DFT (r2SCAN) gives FePtNi (space group No. 156) (-1.5% biaxial strain in the (0001) plane, other dimensions held) a total magnetic moment per atom of 1.3 Bohr magnetons per atom.
DFT (PBEsol) predicts that Hf2TiCrN4 (space group No. 10) has a total magnetic moment per atom of 0.1 Bohr magnetons per atom.
AM05 predicts that manganese nickel nitride (space group No. 115) has a total magnetic moment per atom of 0.0 Bohr magnetons per atom.
DFT (PBEsol) gives Mn2CuAgIn8 (space group No. 89) a total magnetic moment per atom of 0.0 Bohr magnetons per atom.
DFT (PBE) predicts that Mg7Nb4V2 (space group No. 166) has a total magnetic moment per atom of 0.0 Bohr magnetons per atom.
DFT (PBEsol) predicts that VSnSe4 (space group No. 164) has a total magnetic moment per atom of 0.2 Bohr magnetons per atom.
DFT (LDA) gives Ni2AlO4 (space group No. 227) a total magnetic moment per atom of 0.4 Bohr magnetons per atom.
DFT (LDA) gives Mn3SnC (space group R-3m) a total magnetic moment per atom of 0.0 Bohr magnetons per atom. Measurements on Mn3SnC (cubic antiperovskite, Pm-3m) find a saturation moment per atom of 0.234 μB (powder, 5 K, SQUID magnetization).